PET-MAD-S 1.6+D3(BJ) (machine-learned potential) predicts that MgO2Zn (#160) (-4.5% biaxial strain parallel to (0001)) has a volume of 11.0 Å3/atom.
r²SCAN gives CSi5 (#156) a volume of 16.7 Å3/atom.
GGA-PBE predicts that Mg4MnO5 (#166) (+0.8% [0001] uniaxial strain) has a volume of 10.0 Å3/atom.
revPBE gives molybdenum (#229) a volume of 15.9 Å3/atom. In the lab, Mo (Im-3m) shows a volume of 15.58 Å³/atom (diffraction).
GGA-PBEsol gives wurtzite ZnTe (P63mc) (+3% biaxial strain in the (0001) plane) a volume of 29.2 Å3/atom. Experiment gives unstrained ZnTe (P63mc) a volume of 27.59 Å³/atom (diffraction).
r²SCAN gives AsNb2P (#9) (+0.8% biaxial strain parallel to (001)) a volume of 16.9 Å3/atom.
rVV10 predicts that AlBN2 (#25) (pressure: 6 GPa) has a volume of 10.0 Å3/atom.
GGA-PBEsol predicts that ZrTiCo2Si4 (Pm) has a volume of 13.3 Å3/atom.
PBE+rVV10L gives HfSe4Zr (#123) a volume of 23.4 Å3/atom.
r²SCAN predicts that aluminium orthophosphate (#82) (-1.5% biaxial strain parallel to (001)) has a volume of 15.0 Å3/atom. Measurements on unstrained AlPO4 (I-4) find a volume of 12.94 Å³/atom (diffraction).
TPSS predicts that D022 Pd3Ta has a volume of 15.2 Å3/atom. As measured, it has a volume of 15.01 Å³/atom (diffraction).
PET-OMat-S (machine-learned potential) gives C4Ta3Zr3 (#164) (pressure: 5 GPa) a volume of 14.3 Å3/atom.